DFT results

- CuAlBr4 [Cmmm]: DFT-LDA enthalpy of formation -1.1 eV/atom
- trigonal lithium metaniobate: RPBE (remark: doubtful: it includes the strain energy of another functional's geometry) enthalpy of formation -2.5 eV/atom; vs expt.: formation enthalpy = -2.8299 eV/atom (hexagonal, 298 K)
- BF2Hg2O3Rb [R32, rhombohedral]: SevenNet-l3i5 (machine-learned potential) enthalpy of formation -1.6 eV/atom
- CO6Si2 [C222, orthorhombic]: DFT-LDA (remark: doubtful: it includes the strain energy of another functional's geometry) enthalpy of formation -2.4 eV/atom
- ordered Zr0.5Ti0.5O2 [Cmmm, orthorhombic]: WC enthalpy of formation -3.4 eV/atom; vs expt.: ZrTiO4 (alloy, Pbcn): formation enthalpy = -2024 kJ/mol (298 K, oxide-melt solution calorimetry)
- CuAlNF [P3m1]: MS2 enthalpy of formation -1.2 eV/atom
- ordered SrZr0.5Ti0.5O3 [Pmm2, orthorhombic]: DFT-LDA (remark: doubtful: it includes the strain energy of another functional's geometry) enthalpy of formation -3.6 eV/atom
- magnesium silicon nitride (MgSiN2) [P-6m2, hexagonal]: DFT (PBEsol) enthalpy of formation -0.6 eV/atom
- C5NbSi4 [P3m1, trigonal]: MACE-MPA-0 (machine-learned potential) enthalpy of formation -0.1 eV/atom
- manganese ditelluride (MnTe2) [P6_3/mmc, hexagonal]: rev-vdW-DF2 enthalpy of formation -0.1 eV/atom; vs expt.: MnTe2 (Pa-3): formation enthalpy = -30 kcal/mol (298 K)
- TiVWN3 [P3m1]: DFT-LDA (remark: doubtful: it includes the strain energy of another functional's geometry) enthalpy of formation -1.3 eV/atom
- Li6NSb [P-6m2, hexagonal]: DFT (PBEsol) enthalpy of formation -0.3 eV/atom
- In2O6SiZn [P-6m2, hexagonal]: DFT-LDA (remark: doubtful: it includes the strain energy of another functional's geometry) enthalpy of formation -2.0 eV/atom
- CoCu [R-3m, rhombohedral]: DFT (PBE) enthalpy of formation 0.1 eV/atom
- Fe4P4Ta5 [I4/m, tetragonal]: DFT (PBE) enthalpy of formation -0.7 eV/atom
- C5GeSn6 [P3m1, trigonal]: SevenNet-0 (machine-learned potential) (remark: doubtful: it includes the strain energy of another functional's geometry) enthalpy of formation 0.8 eV/atom
- antiperovskite Ca3OPb [Pm-3m, cubic]: DFT-LDA enthalpy of formation -1.8 eV/atom
- Al2GaNP2 [P3m1, trigonal]: DFT (PBE) enthalpy of formation -0.6 eV/atom
- FeB-type CuY [Pnma, orthorhombic]: DFT (PBE) enthalpy of formation -0.2 eV/atom; vs expt.: CuY (Pm-3m): formation enthalpy = -39 kJ/mol
- Ag3Cu3SbSn [Pmm2, orthorhombic]: PET-OMAD-S (machine-learned potential) enthalpy of formation 0.1 eV/atom
- ZrSiC2 [R3m]: PET-OMat-S (machine-learned potential) enthalpy of formation 0.0 eV/atom
- AgCu5Al2 [Amm2]: LAK (remark: doubtful: it includes the strain energy of another functional's geometry) enthalpy of formation -0.1 eV/atom
- SbZn5 [R32, rhombohedral]: PET-OMAD-S (machine-learned potential) enthalpy of formation 0.1 eV/atom
- zinc germanium dinitride (ZnGeN2) [P2_1/c, monoclinic]: DFT-LDA (remark: doubtful: it includes the strain energy of another functional's geometry) enthalpy of formation -0.4 eV/atom